Within DFT (r2SCAN), YbMgNiH4 in P213 is found to have a volume of 10.3 Å³ per atom.
Ba2Fe2O5 in C2/m was studied in r2SCAN+U, where its largest atomic moment equals 3.78 μB, its magnetisation equals 0.00 T and its lead of parallel spins over the best other order equals -273 meV per magnetic atom. As measured, BaFeO2.5 (monoclinic vacancy-ordered perovskite, P21/c) has an ordered moment of 4.2 μB (for Fe, 300 K, neutron powder diffraction).
Within PBEsol+DMFT at 600 K with no U on the anions, tetragonal FeTi₂O₆ (iron titanium oxide) in P4₂/mnm, No. 136 (double counting: following, kelvin: 600) is found to have a magnetic ions' share of the states at the poorer edge of the gap by DMFT, taken as 0 if there is no gap or a wide band sets it of 41 %.
Within DFT (r2SCAN), cubic Mg₃Ni₂Sb (magnesium nickel antimonide) in Fd-3m, No. 227 is found to have a density of 5.13 g/cm³, an energy above competing phases of 52 meV/atom, a cohesive energy of 3.08 eV/atom and a states at Fermi level of 0.27 per eV per atom.
Within DFT (r2SCAN), trigonal Li₃Sc₃C₂Cl₄ in P-3m1, No. 164 is found to have a formation energy of -1.62 eV per atom.
Within r2SCAN+U, orthorhombic Cr₂MoO₆ (chromium molybdenum oxide) in P2₁2₁2, No. 18 is found to have a magnetic moment of 0.67 μB per atom.
rhombohedral NaAgF₆ (sodium silver fluoride) in R-3, No. 148 was studied in DFT (r2SCAN), where its density equals 3.66 g/cm³ and its cohesive energy equals 2.59 eV/atom.
Within r2SCAN+rVV10, rhombohedral YbLu₂Te₄ (ytterbium lutetium telluride) in R-3m, No. 166 is found to have a calculated band gap of 0.17 eV.